DFT results

DFT (PBEsol) predicts that CrN (I4/mmm) ([100]–[001] shear strain: +1.2%) has a magnetic moment of 0.0 μB/atom.
DFT (PBE) gives AlBN2 (P3m1) a unit-cell edge length a of 2.860 angstrom, a length of lattice vector c of 9.395 angstrom, a ρ of 3.284 g cm⁻³ and a mean distance to the closest neighbouring atom of 1.665 angstrom.
PET-OMAD-S (machine-learned potential) predicts that NbWO4 (Cmmm) (-1.5% uniaxial strain along [100]) has an atomic volume of 11 A^3/atom.
DFT (PBE) gives SmSbTe (P4/nmm) (same cell size and shape as LaSbTe) (remark: doubtful) an electronic DOS in a window of about ±0.2 eV centered on the Fermi energy of 2.506 states/eV per atom.
vdW-DF-cx predicts that SbNbCl8 (C2/m) (pressurized to 2 GPa) has an electronic DOS in a window of about ±0.2 eV centered on the Fermi energy of 0.227 states/eV per atom.
rev-vdW-DF2 gives YLi3 (Fm-3m) (remark: without LO-TO splitting) a highest optical phonon frequency at Γ of 320 cm⁻¹.
PBE+D3(BJ) gives NbSSe (P3m1) a ρ of 5.655 g cm⁻³, a mean distance to the closest neighbouring atom of 2.519 angstrom, a unit-cell edge length a of 3.368 angstrom, a length of lattice vector c of 24.38 angstrom and an average nearest-neighbor distance at the 6-coordinate Nb site of 2.532 angstrom.
PET-OMAD-S (machine-learned potential) gives LiPbAlAs2 (Pmmm) an atomic volume of 25 A^3/atom.
PET-OMat-S (machine-learned potential) gives CrGeTe2 (Pnnm) (biaxially strained by -0.8% in the (001) plane) an atomic volume of 26 A^3/atom.
AM05 predicts that Mg3Ag2P2S (P4/mmm) has an electronic DOS in a window of about ±0.2 eV centered on the Fermi energy of 0.363 states/eV per atom.
MACE-MPA-0 (machine-learned potential) predicts that CSi2 (P3m1) has an E_form of 0.2 eV per atom.
DFT (PBEsol) gives Mg2Pb (Fm-3m) a unit-cell edge length a of 6.828 angstrom, a ρ of 5.339 g cm⁻³ and a mean distance to the closest neighbouring atom of 2.956 angstrom. When Mg2Pb (Fm-3m) is measured, a = 6.81 Å (cF12) and the density is 5.1 g/cm³ (antifluorite).
PBE0@PBE predicts that MgZnO2 (P3m1) (+2% biaxial strain in the (0001) plane, other dimensions held) has a calculated minimum direct band gap of 3.995 eV. Experiment gives MgZnO2 (alloy, P63mc) a band gap of 4.5 eV (film).
DFT (PBEsol) predicts that Cs2Ni3P2I2 (Fmm2) (at 1 GPa) has a hole effective mass (harmonic mean over directions) of 3.685 m_0.
HSE06 hybrid DFT predicts that HfZr4O10 (I4/m) (biaxially strained by +1% in the (100) plane) has a calculated minimum direct band gap of 5.171 eV.
r2SCAN meta-GGA predicts that TiHI (P63/mmc) has a magnetic moment of 0.7 μB/atom.
DFT (PBEsol) gives Sr2FeTaO6 (P4/mmm) (+2.25% shear strain between [100] and [001]) a mean distance to the closest neighbouring atom of 2.090 angstrom, a shortest Ta–neighbor distance in the first coordination shell of 1.960 angstrom and a maximum first-shell Ta–neighbour separation r_max of 1.962 angstrom.
DFT-LDA gives ScInAl2O6 (P-3m1) an average electron effective mass of 0.45 m_0.
PW91 predicts that GaAlN2 (R3m) (biaxially strained by +3% in the (0001) plane) has an atomic volume of 12 A^3/atom.
r2SCAN meta-GGA predicts that LiTaO3 (P4/mbm) has an average electron effective mass of 0.47 m_0.
HSE06@PBE gives Cd3F2Br2Cl2 (Fmmm) (uniaxial [010] strain of +2%) a calculated band gap of 3.5 eV.
DFT (PBEsol) predicts that LiPtF6 (R-3) (biaxially strained by -0.75% in the (0001) plane) has a unit-cell edge length a of 4.974 angstrom, a length of lattice vector c of 13.56 angstrom, a ρ of 5.418 g cm⁻³, a mean distance to the closest neighbouring atom of 1.917 angstrom, a shortest Pt–neighbor distance in the first coordination shell of 1.905 angstrom and a maximum first-shell Pt–neighbour separation r_max of 1.905 angstrom. In experiments on unstrained LiPtF6 (R-3), a = 4.975 Å (single crystal, 100 K, single-crystal X-ray diffraction).
DFT (PBEsol) gives face-centered cubic Al an electronic DOS in a window of about ±0.2 eV centered on the Fermi energy of 0.378 states/eV per atom and a mean Fermi speed of 15.03 10⁵ m/s.
WC predicts that NaNiSe2 (C2/c) has an electronic DOS in a window of about ±0.2 eV centered on the Fermi energy of 0.670 states/eV per atom.
PW91 predicts that Nb3Sn (Pm-3m) has an atomic volume of 19 A^3/atom. Experimentally, Nb3Sn (Pm-3n) has a volume of 18.42 Å³/atom (diffraction).
r2SCAN meta-GGA gives ZrTi2TaVN5 (Imm2) a calculated band gap of 0.0 eV.
r2SCAN meta-GGA predicts that B2 MgY (Pm-3m) has an atomic volume of 28 A^3/atom. Experiment gives it a volume of 27.20 Å³/atom (diffraction).
DFT (PBE) gives a sheet of TaS2 (ε_biax = +2% in plane) an electronic DOS in a window of about ±0.2 eV centered on the Fermi energy of 0.815 states/eV per atom, a strain energy of 12.57 meV per atom and an average in-plane stress (tensile positive) of 2.925 N/m.
DFT (PBEsol) gives Al6P5As (P3m1) (biaxially strained by +2% in the (0001) plane) a static dielectric constant κ of 11.
WC gives VHfCN (R3m) (-0.5% biaxial strain in the (0001) plane) an atomic volume of 10 A^3/atom.
DFT (PBE) gives Ga2Al2P3As (Amm2) (+2.4% uniaxial strain along [010]) a maximum first-shell Al–neighbour separation r_max of 2.440 angstrom and an average lateral strain of -0.565 %.
DFT-LDA predicts that KAgF2 (P-3m1) has an average electron effective mass of 0.53 m_0.